With DFT-PBEsol, we obtain for Yb2MnS4 (Fd-3m, No. 227) a lattice constant a of 10.72 Å. Experimentally, it has a = 10.949 Å (spinel).

With DFT-PBEsol, we obtain for a neutral O vacancy (site 6 of 6) in CdZn5O6 (Cm) (24-atom cell) a calculated widest gap near the Fermi level of 0.787 eV and a calculated gap between filled and empty levels of 0.787 eV.

With WC, we obtain for the (101) surface of scheelite-type LuVO4 (I41/a) (4.5 Å film) an ionization potential of 6.85 eV.

With DFT-PBEsol, we obtain for HfN (10-10) (P6_3/mmc, No. 194) (slab thickness = 8.1 Å) a surface energy of 2.42 J/m².

Calculations on GdNbO4 (001) (P2/c, No. 13) (slab thickness = 10.6 Å) with HSE03 (remark: doubtful: it includes the strain energy of another functional's geometry) yield a surface energy of 0.87 J/m².

With DFT-r2SCAN, we obtain for the (110) surface of Ti5Ru4Al (P4/mmm) (8.7 Å film) a mean distance to the nearest neighbour of 2.570 Å, a distance between the film's outermost nuclei of 6.846 Å and a shortest distance between two atoms of 2.450 Å.

Calculations on CaV2O5 (P21/m) with r2SCAN+rVV10 yield a calculated gap between filled and empty levels of 1.135 eV.

Calculations on a lead dopant on an indium site (Pb(In)) in Cs2KInCl6 (Fm-3m, No. 225) (1 of 4 replaced) with DFT-PBEsol yield a substitution energy of 1.81 eV.

Calculations on La2Ni4GeP3 (Cmm2, No. 35) with DFT-PBEsol yield a density of states within about 0.4 eV of the Fermi level of 0.536 states/eV per atom.

Calculations on ScPt5Zn4 (101) (P4/mmm, No. 123) (slab thickness = 11.4 Å) with DFT-HSE06 (remark: doubtful: it includes the strain energy of another functional's geometry) yield a surface energy of 1.72 J/m².

With DFT (LDA), we obtain for a neutral Br vacancy (site 2 of 2) in Na2CdSnBr6 (R3) (30-atom cell, from the pure elements) (remark: doubtful: it includes the strain energy of another functional's geometry) a defect formation energy of 3.23 eV.

With DFT-PBEsol, we obtain for CoOsF6 (R-3, No. 148) a net moment of 0.62 μB per atom.

Calculations on a neutral vacancy on the thallium sublattice (V(Tl)) in SmTl (Pm-3m, No. 221) (32-atom simulation cell) with DFT-PBEsol yield a mean outward shift of the defect site's first shell of neighbours of -0.034 Å and a largest shift of a host atom of 0.034 Å.

Calculations on a fluorine dopant on an oxygen site (F(O)) (3-fold site) in InMn2GaO6 (R3, No. 146) (1 of 24 replaced) with DFT-PBEsol yield a net spin moment of the cell of 33 μB and a largest spin moment on one atom of 3.928 μB.

Calculations on a neutral O vacancy (site 2 of 7) in LiInP2O7 (P21) (44-atom cell) with DFT-HSE06 yield a mean outward shift of the defect site's first shell of neighbours of -0.339 Å and a largest shift of a host atom of 1.036 Å.

With DFT-HSE06, we obtain for CuCdAlS3 (010) (Cm, No. 8) (slab thickness = 3.8 Å) an ionization potential of 6.17 eV.

Calculations on SiGe (C2) with DFT-HSE06 yield a shortest distance between two atoms other than H of 2.357 Å.

Calculations on CsAgSe4 (P2_12_12_1, No. 19) with DFT (LDA) yield a calculated widest gap near the Fermi level of 1.241 eV and a calculated gap between filled and empty levels of 1.241 eV. As measured, CsAgSe4 (P212121) has a band gap of 1.63 eV (optical diffuse reflectance).

With DFT-r2SCAN, we obtain for Ni6TiSi2Ge2 (Amm2, No. 38) an energy of formation of -0.48 eV per atom.

Calculations on Ge3Se5O (P1) with OFR2 yield an energy of formation of -0.37 eV per atom.

Calculations on Au4InSn2 (010) (Pbam, No. 55) (slab thickness = 15.6 Å) with HSE03 yield a calculated band gap of 0.00 eV.

Calculations on HfW2TiO8 (Imm2) with PET-OMAD-S (machine-learned potential) (remark: without LO-TO splitting) yield a top optical phonon of 776 cm⁻¹.

Calculations on N substituting for O (site 1 of 2) in Cu4O3 (I41/amd) (8.33% N) with LDA+U yield a density of states within about 0.4 eV of the Fermi level of 0.188 states/eV per atom, a spin polarisation near the Fermi level of -58.82 %, a net spin moment of the cell of 1.001 μB and a largest spin moment on one atom of 0.601 μB.

With DFT-HSE06, we obtain for an iodine dopant on a tellurium site (I(Te)) (next to 1 Ca and 5 La) in CaLa4Te5 (I4/m, No. 87) (1 of 15 replaced) a density of states within about 0.4 eV of the Fermi level of 0.486 states/eV per atom.